Calculated properties

At the HISS level, tetragonal HfS₂ in I4/m (lattice fixed to that of TiS₂) shows a calculated energy band gap of 1.54 eV. Experiment gives unstrained HfS2 (1T octahedral layered, P-3m1) a band gap of 1.96 eV.
According to r²SCAN, Cs5H3F2 in C2/m (-2.4% biaxial strain in the (001) plane) has a calculated energy band gap of 3.23 eV.
At the rev-vdW-DF2 level, 2H-WTe₂ in P6₃/mmc ([0001] axis strained by +2%, remaining dimensions unchanged) shows a calculated energy band gap of 0.82 eV. In the lab, WTe2 (1T' monolayer, Pmn21) shows a band gap of 0.06 eV (monolayer, film, ARPES).
According to vdW-DF-cx, tetragonal W₂RhCo in I4/mmm has a calculated energy band gap of 0.00 eV.
According to OFR2, ZrTe in P-6m2 (+1.5% uniaxial strain along [11-20]) has a calculated energy band gap of 0.00 eV.
According to HSE06, orthorhombic CdMg₄SSe₄ in Imm2 has a calculated energy band gap of 3.09 eV.
At the HSE06 level, tetragonal BeAg₂SnSe₄ in I4̄2m (lattice fixed to that of BeAg₂SnS₄) shows a calculated energy band gap of 0.95 eV.
At the PBEsol level, tetragonal HfRh₂Cu in P4/mmm shows a calculated energy band gap of 0.00 eV.
At the HSE06 level, tetragonal Ag₂InBS₄ in I4̄ (lattice fixed to that of Ag₂GaBS₄) shows a calculated energy band gap of 2.45 eV.
According to HISS, orthorhombic HfSn₃Zr₄N₂ in Fmmm has a calculated energy band gap of 0.00 eV.
At the r²SCAN+rVV10 level, tetragonal NaRbS in P4₂/mmc shows a calculated energy band gap of 1.87 eV.
According to r²SCAN, tetragonal Hg₄SSeTe₂ in I4̄2m (uniaxial [110] strain of +1.2%) has a calculated energy band gap of 0.00 eV.
According to r²SCAN, hexagonal Hf₄ZnGeC₂ in P6̄m2 has a calculated energy band gap of 0.00 eV.
According to GFN1-xTB (tight binding), open-framework Si (Si24) in Cmcm (+3.38% shear strain between [010] and [001]) has a calculated energy band gap of 0.46 eV. In experiments on unstrained Si (Si24, orthorhombic, Cmcm), the band gap is 1.3 eV (direct, approximate value).
At the r²SCAN level, trigonal MgZn₅S₆ in P3m1 shows a calculated energy band gap of 2.79 eV.
According to SCAN, trigonal In₂AlN₃ in P3̄m1 has a calculated energy band gap of 1.57 eV.